Computed values

Crystal, Space group, Case, observed, Theory, Remark, Result
GaAl₂N₃, No. 186, -, "GaAl2N3 (alloy, P63mc): band gap = 4.87 eV (film, optical transmittance and reflectance)", hybrid DFT (HSE06), -, calculated largest energy gap near the Fermi level 4.359 eV; calculated occupied-unoccupied gap 4.359 eV
In₃Al₃As₅P, No. 8, -, -, DFT (r2SCAN), -, electron effective mass m* 0.10 m_0
GaN, Cmc21, "Al substituting for Ga, under +1.2% of biaxial strain in the (11-20) plane, 1 in 16", -, SevenNet-l3i5 (machine-learned potential), -, substitutional energy -1.93 eV
W₂HfMoS₄Se₄, No. 6, -, -, r2SCAN+D3(BJ), -, formation energy per atom -0.94 eV atom⁻¹
MoSeTe, No. 186, "sheet, 1 layer", -, DFT-LDA, -, calculated band gap 1.32 eV
α-quartz GeO₂(0001) surface, -, 5.7 Å film, -, DFT (PBEsol), -, specific surface energy 1.72 J m⁻²
tetragonal CsHF₂, -, -, -, HSE06@PBE, -, calculated Eg^dir 8.748 eV
theta-Al₂O₃(001) surface, -, 5.5 Å film, Al2O3 (phase not stated): electron affinity = 1 eV, r2SCAN+D4, -, electron affinity χ 3.09 eV
Sn2GeSi, R3m, "(11-20) surface, 8.4 Å film, hydrogen-capped", -, DFT-LDA, -, VBM depth below vacuum 4.64 eV
B2 CoFe(110) surface, No. 221, 10.0 Å film, -, DFT (PBE), -, mean nearest-neighbour (NN) spacing 2.420 angstrom; film thickness t from the outermost nuclear positions 8.087 angstrom; min. internuclear distance 2.358 angstrom
Al₅P₃As₂, No. 44, -, -, MACE-MPA-0 (machine-learned potential), -, V/N 21.7 Å³ per atom
gray As, R-3m, "sheet, 2 layers", bulk As (Cmce): band gap = 0.29 eV (quoted from a scanning tunnelling study), hybrid DFT (HSE06), -, calculated Eg^dir 0.926 eV
BaSrSbVO6, Pm, -, -, PET-OMat-S (machine-learned potential), doubtful: it relaxed to a cell whose proportions differ from the given one's by over 8%, "speed of sound (shear waves, polycrystal) 2.437 km s⁻¹; elastic Debye temperature θD 313.3 K"
ilmenite CdTiO3, R-3, -, volume = 11.85 Å³/atom (diffraction), SevenNet-l3i5 (machine-learned potential), -, V/N 12.3 Å³ per atom
Sc₂Sb₆SeSTe₁₀, -, sheet, -, DFT (PBEsol), -, mean nearest-neighbour (NN) spacing 2.828 angstrom; out-of-plane distance between the outermost atoms 7.412 angstrom; unit cell dimension a 7.383 angstrom; lattice parameter b 8.152 angstrom; mean nearest-neighbour (NN) distance of selenium for a coordination number of 3 2.786 angstrom; mean nearest-neighbour (NN) distance of sulfur for a coordination number of 3 2.641 angstrom
BaMnAu₂(110) surface, No. 123, 4.9 Å film, -, RPBE, -, density of states within about 0.2 eV of the Fermi energy 0.507 states/eV per atom; degree of spin polarisation around EF -28.92 %; largest local magnetic moment (spin contribution) 4.117 μ_B
Si₆C₅Ge, No. 25, "B_C (site 3 of 3), 20% B", -, DFT (PBEsol), -, density of states within about 0.4 eV of the Fermi energy 0.066 states/eV per atom
Mo₂SSe₃, No. 2, "Moᵢ×, 24-atom cell, from the pure elements", -, rev-vdW-DF2, -, ΔEf 4.95 eV
GeSi2N4, Pm, -, -, DFT (PBEsol), -, unit cell dimension a 7.758 angstrom; lattice parameter b 2.967 angstrom; lattice constant c 7.766 angstrom
FeSe, No. 129, "Sb_Se, 6.25% Sb", -, LAK, doubtful, density of states within about 0.4 eV of the Fermi energy 0.788 states/eV per atom
HfTiS2Se2, -, "Cl substituting for S in a sheet, 1 in 12", -, AM05, -, WF 5.21 eV
TaMoN2, P-3m1, "O substituting for N, 1 in 18", -, DFT (PBEsol), -, density of states within about 0.4 eV of the Fermi energy 0.397 states/eV per atom
Co₂Cu₃(001) surface, No. 71, 6.3 Å film, -, MACE-MPA-0 (machine-learned potential), -, specific surface energy 2.85 J m⁻²
LuYIr6C4, P6/mmm, -, -, DFT (PBE), -, formation energy per atom 0.12 eV atom⁻¹